Computed values

Compound  Symmetry  Case  Method  Remark  Result  expt.
Ga<sub>3</sub>As<sub>2</sub>Sb  Cc, No. 9  -  GGA-PBEsol  -  formation enthalpy -0.23 eV per atom  -
V<sub>2</sub>MgO<sub>6</sub>  C2/m, No. 12  (110) surface, 9.8 Å slab  LAK  doubtful: it includes the strain energy of another functional's geometry  specific surface energy 0.72 J/m^2  -
ordered Al<sub>0.75</sub>Ga<sub>0.25</sub>P  P-43m, No. 215  -  PBE+D4  -  calculated maximum gap around the Fermi energy 1.675 eV; calculated energy gap between occupied and unoccupied states 1.675 eV  -
wurtzite InN  -  (10-10) surface, 15.3 Å slab  HSEsol  -  calculated direct gap E<sub>g</sub>,dir 0.808 eV  bulk InN (P63mc): band gap = 0.7 eV (photoluminescence)
InBiS<sub>3</sub>  P2<sub>1</sub>/m, No. 11  (010) surface, 3.9 Å slab  GGA-PBEsol  -  VBM depth below vacuum 5.92 eV  -
AlAg  R-3m, No. 166  (11-20) surface, 5.8 Å slab  GGA-PBEsol  -  average nearest-neighbor distance 2.634 Å; geometric slab thickness excluding atomic radii 4.216 Å; shortest nearest-neighbor distance 2.619 Å  -
Li3Sb  Pm-3m  neutral Li vacancy (site 2 of 2), 32-atom cell, Li-rich  MACE-MPA-0 (machine-learned potential)  -  ΔE<sub>f</sub> 0.94 eV  -
ScPO<sub>4</sub>  I-4, No. 82  (100) surface, 8.6 Å slab  GGA-PBE  -  specific surface energy 0.85 J/m^2  -
MnP-type NiSi  Pnma  (100) surface, 10.4 Å film  GGA-PBE  -  average nearest-neighbor distance 2.286 Å; geometric slab thickness excluding atomic radii 9.459 Å; shortest nearest-neighbor distance 2.247 Å  -
Ta2NbC3  P-3m1  Sn substituting for Nb, 1 in 4  LDA  doubtful: it includes the strain energy of another functional's geometry  substitution energy 5.74 eV  -
CdMgSTe  P3m1, No. 156  Cu substituting for Mg, biaxially strained by +1% in the ordered crystal's own (0001) plane, 1 out of 9  GGA-PBE  -  largest local magnetic moment (spin contribution) 0.226 μB  -
antimonselite (Sb<sub>2</sub>Se<sub>3</sub>)  -  2D form, 1L  rev-vdW-DF2  -  average nearest-neighbor distance 2.726 Å; thickness between the outermost atoms 6.250 Å; a 4.012 Å; cell length b 9.840 Å  -
SnAgLi<sub>2</sub>  Fm-3m, No. 225  (110) surface, 9.2 Å slab  optB88-vdW  doubtful: it includes the strain energy of another functional's geometry  specific surface energy 0.66 J/m^2  -
SnHfS<sub>4</sub>  Imma, No. 74  -  GGA-PBE  doubtful  directionally averaged hole effective mass (harmonic mean) 0.728 m_e  -
ordered Mg<sub>0.5</sub>Zn<sub>0.5</sub>Cl<sub>2</sub>  P-4m2, No. 115  -  HSE  -  calculated maximum gap around the Fermi energy 5.734 eV; calculated energy gap between occupied and unoccupied states 5.734 eV  -
CrB  Cmcm, No. 63  C substituting for B, site fraction 1/12  GGA-PBE  doubtful: it includes the strain energy of another functional's geometry  substitution energy 1.55 eV  -
GaAlSc<sub>3</sub>N<sub>5</sub>  Cmcm, No. 63  -  LDA  doubtful: it includes the strain energy of another functional's geometry  formation enthalpy -1.74 eV per atom  -
ZnMgY<sub>4</sub>Se<sub>8</sub>  F-43m, No. 216  -  r²SCAN  doubtful: it includes the strain energy of another functional's geometry  ΔH<sub>mix</sub> relative to Y<sub>2</sub>ZnSe<sub>4</sub> (Fd-3m) and Y<sub>2</sub>MgSe<sub>4</sub> (Fd-3m) 1.540 meV per atom  -
ordered ZrSi<sub>0.5</sub>Ge<sub>0.5</sub>  Pmn2<sub>1</sub>, No. 31  -  PET-MAD-S 1.6 (machine-learned potential)  -  lowest zone-centre optic mode frequency (negative when imaginary) 117.0 cm⁻¹  -
NbS<sub>2</sub>Cl<sub>2</sub>  C2/m, No. 12  neutral Li interstitial defect, vs. pure elements, 30 atoms/cell  PET-OMat-S+D3(BJ) (machine-learned potential)  -  ΔE<sub>f</sub> -1.63 eV  -
Ga<sub>4</sub>In<sub>2</sub>As<sub>5</sub>Sb  P3m1, No. 156  -  PET-OMat-S (machine-learned potential)  -  formation enthalpy -0.22 eV per atom  -
CuYAs<sub>2</sub>  P4/nmm, No. 129  Sn substituting for As (4-fold site), site fraction 1/16  GGA-PBE  -  a 3.965 Å; length of lattice vector c 9.787 Å; average distance from the dopant site to its 4 nearest neighbors 2.624 Å; relative change in mean atomic volume 1.490 %  -
anhydrite II (CaSO<sub>4</sub>)  -  -  LAK  -  calculated direct gap E<sub>g</sub>,dir 7.353 eV  -
TaSiC2  P3m1  neutral C vacancy (next to 4 Ta), 32-atom cell, from the pure elements  GGA-PBE  -  ΔE<sub>f</sub> 0.69 eV  -